TaMoGe₂Si₂ [Cm]
functional: DFT (PBEsol)
formation energy: -0.39 eV per atom

HfCoSi [F-43m, cubic]
functional: DFT-LDA
remark: doubtful: it includes the strain energy of another functional's geometry
formation energy: -0.64 eV per atom

Ba$_2$ZrSnO$_6$ [P4/mmm, tetragonal]
functional: DFT (PBEsol)
remark: doubtful: it includes the strain energy of another functional's geometry
formation energy: -2.95 eV per atom

Nb$_2$WMoSe$_8$ [Pmm2, orthorhombic]
functional: PBE+D3(BJ)
formation energy: -0.73 eV per atom

NiTi$_2$S$_2$Se$_2$ [Cm, monoclinic]
functional: DFT (PBE)
remark: doubtful: it includes the strain energy of another functional's geometry
formation energy: -1.03 eV per atom

C49 TiGe$_2$
functional: DFT (PBEsol)
formation energy: -0.51 eV per atom

TiSnSi$_2$O$_8$ [P-4m2, tetragonal]
functional: DFT (PBEsol)
formation energy: -2.43 eV per atom

Li$_2$Hf$_2$O$_5$ [P4/mmm, tetragonal]
functional: MACE-MPA-0 (machine-learned potential)
formation energy: -2.91 eV per atom

B2 ScAg [Pm-3m]
functional: DFT (r2SCAN)
formation energy: -0.29 eV per atom
experimental value: formation enthalpy = -52.5 kJ/mol

Zr$_2$FeBiTe$_2$ [P-4m2, tetragonal]
functional: MACE-MPA-0 (machine-learned potential)
formation energy: -0.44 eV per atom

In$_4$N$_3$P [P-43m, cubic]
functional: optB88-vdW
formation energy: 0.05 eV per atom

ZrTiS$_2$Se$_2$ [P3m1, trigonal]
functional: SevenNet-0+D3(BJ) (machine-learned potential)
formation energy: -1.36 eV per atom

Ge$_3$As$_4$ [P6$_3$/m, hexagonal]
functional: DFT (r2SCAN)
formation energy: 0.22 eV per atom

Na$_2$Hg$_2$CSe [P-6m2, hexagonal]
functional: vdW-DF-cx
remark: doubtful: it relaxed to a cell whose proportions differ from the given one's by over 8%
formation energy: 0.42 eV per atom

Cd₆SeSTe₄ [C222]
functional: MS2
remark: doubtful: it includes the strain energy of another functional's geometry
formation energy: -0.44 eV per atom

Au$_2$InGaO$_4$ [C2/m, monoclinic]
functional: DFT-LDA
remark: doubtful: it includes the strain energy of another functional's geometry
formation energy: -1.33 eV per atom